First-principles data

In the lab, TiRuSi (Ima2) shows a volume of 14.16 Å³/atom (diffraction). When hexagonal TiRuSi (titanium ruthenium silicide) (space group P-62m, #189) is calculated with DFT-PBEsol, the volume is 14 Å³/atom.
When monoclinic SrLaZrTaO4N2 (space group Pc, #7) is calculated with DFT-HSE06, the volume is 13 Å³/atom.
We ran r2SCAN+rVV10 on rhombohedral LaLuTe2 (lanthanum lutetium telluride) (space group R-3m, #166) and found that its volume is 30 Å³/atom.
When rhombohedral Be5Te4Se (space group R3m, #160) is calculated with r2SCAN+rVV10, the volume is 21 Å³/atom.
We ran DFT-PBEsol on tetragonal Tb2MgGe2H (space group P4/mbm, #127) and found that its volume is 18 Å³/atom.
When monoclinic Cr3Te4 (chromium telluride) (space group C2/m, #12) is calculated with DFT-r2SCAN, the volume is 25 Å³/atom.
When monoclinic Li3ScAt6 (space group C2/m, #12) is calculated with r2SCAN+rVV10, the volume is 34 Å³/atom.
When monoclinic SrLaC4 (strontium lanthanum carbide) (space group C2/m, #12) is calculated with DFT-r2SCAN, the volume is 18 Å³/atom.
When tetragonal HfGeAs (space group P4/nmm, #129) is calculated with DFT-r2SCAN, the volume is 18 Å³/atom.
We ran r2SCAN+rVV10 on Pr6OsTe2 (space group P-62m) and found that its volume is 30 Å³/atom.
We ran DFT-r2SCAN on monoclinic Si3PON5 (space group P2_1, #4) and found that its volume is 12 Å³/atom.
When BaSr4Ti8Sn3O24 (space group Pmm2) is calculated with SCAN, the volume is 13 Å³/atom.
We ran r2SCAN+rVV10 on orthorhombic Cs3InSb2 (cesium indium antimonide) (space group Ibam, #72) and found that its volume is 46 Å³/atom.
We ran DFT-r2SCAN on tetragonal Pt-Au compound PtAu4 (space group I4/m, #87) and found that its volume is 17 Å³/atom.
In the lab, Zn4B6O13 (I-43m) shows a volume of 9.08 Å³/atom (220 K, diffraction). We ran DFT-r2SCAN on Zn4B6O13 (space group I-43m) and found that its volume is 9 Å³/atom.
When tetragonal SrCuPF (space group P4/mmm, #123) is calculated with r2SCAN+rVV10, the volume is 17 Å³/atom.